DFT results

1. PtTe6 [R-3]: r2SCAN+rVV10 volume per atom 28.1 A^3/atom
2. V5ReSi2 [P42/nnm]: DFT (r2SCAN) G-modulus 139 GPa, E 350 GPa
3. Cd4ZnO5 [Cmc21]: hybrid DFT (HSE06) calculated band gap 0.93 eV [observed: Cd0.8Zn0.2O (alloy, Fm-3m): optical gap = 2.52 eV (film, Optical gap)]
4. LiNbSeS(100) surface [Pnma]: r2SCAN+rVV10 surface formation energy 0.71 J/m^2
5. PtTi8As4Te8 [R-3m]: DFT (r2SCAN) volume per atom 22.2 A^3/atom
6. Ca6Sb2Te3 [C2/m], neutral Te vacancy, Te-rich: r2SCAN+rVV10 defect formation energy 4.21 eV
7. RbSr5Cr8P8 [Cm]: hybrid DFT (HSE06) calculated band gap 0.00 eV
8. Rh8CdZn7Sb8 [Immm]: r2SCAN+rVV10 theoretical density 8.82 g/cm^3, formation energy ΔE_cp relative to the most competing phases 79 meV atom⁻¹, cohesive energy per atom 3.80 eV/atom, density of states at the Fermi level 0.59 per eV per atom
9. W3ReGa2C [Fd-3m]: DFT (PBEsol) formation energy per atom 0.07 eV/atom
10. LiZnAlS3 [Cmc21]: r2SCAN+rVV10 bulk modulus B_0 58 GPa
11. CsLaTa2O7 [P4/mmm]: DFT (r2SCAN) calculated band gap 2.81 eV
12. Co3Ni2Ga4Ge2 [Immm]: DFT (r2SCAN) net magnetic moment μ 0.00 μ_B/atom
13. NiIn8Se7 [R3m]: r2SCAN+rVV10 theoretical density 5.91 g/cm^3, formation energy ΔE_cp relative to the most competing phases 147 meV atom⁻¹, cohesive energy per atom 3.26 eV/atom
14. Ni9Pt4SiTe25 [P3]: DFT (r2SCAN) volume per atom 24.1 A^3/atom
15. Cs3P7 [Cm]: DFT (r2SCAN) G-modulus 4 GPa, E 11 GPa
16. Mo2B9P13 [R3m], (11-26) surface: DFT (r2SCAN) (remark: may be polar) surface formation energy 2.04 J/m^2
17. In2TiNb12O33 [Cmmm]: DFT (r2SCAN) calculated band gap 1.76 eV
18. Na2Ba4Ca3MgB6N12 [C2/m]: DFT (r2SCAN) net magnetic moment μ 0.00 μ_B/atom
19. Ti6Ta2Co17Al6Si [Fm-3m]: DFT (r2SCAN) formation energy per atom -0.52 eV/atom
20. ScAlN2 [R-3m]: the study of doping limits (r2SCAN, against HSE06's band edges) p-type pinning energy relative to the VBM 0.07 eV, CBM energy minus n-type Fermi-level pinning energy -0.91 eV, larger of the n-type and p-type doping limits 0.07 eV
21. CsSc4Ir12Zn2Sn2 [P4/mmm]: DFT (r2SCAN) volume per atom 18.1 A^3/atom
22. Co4Ga3Al [I4/mmm]: DFT (r2SCAN) net magnetic moment μ 0.00 μ_B/atom
23. Na2Zr9O6N6 [C2/m]: DFT (r2SCAN) theoretical density 5.91 g/cm^3, formation energy ΔE_cp relative to the most competing phases 68 meV atom⁻¹, cohesive energy per atom 6.73 eV/atom, density of states at the Fermi level 0.32 per eV per atom
24. Ta9W6TlIn2 [Pmmn]: DFT (r2SCAN) formation energy per atom -0.05 eV/atom
25. Mn2AlN3 [P3m1]: r2SCAN+rVV10 largest atom-resolved magnetic moment 2.92 μB, net magnetization 0.00 T, spin polarization ratio at the Fermi energy (absolute value) 0.00 %, FM stabilisation energy against the most favourable competing order -173.9 meV per magnetic atom
26. Rb7SrCe3GdS12(131) surface [P2]: r2SCAN+rVV10 surface formation energy 0.44 J/m^2
27. KLi2P [Pmmn]: hybrid DFT (HSE06) calculated smallest direct gap 1.69 eV
28. LiInZr2S6 [I41/amd]: r2SCAN+rVV10 G-modulus 24 GPa, E 62 GPa
29. Sr6HfZr2Ge2SiO18(10-13) surface [P-3]: DFT (r2SCAN) surface formation energy 1.39 J/m^2
30. HfNb3Ge4Sb3Te [P4mm]: DFT (PBEsol) G-modulus 81 GPa, E 200 GPa
31. BaSrZrNbO6 [F-43m], neutral vacancy on the Zr sublattice (V_Zr): DFT (r2SCAN) net moment change per monovacancy (ΔM_vac) 0.00 μB
32. Ac5Ni2Pd2In [P4/mbm]: DFT (r2SCAN) net magnetic moment μ 0.00 μ_B/atom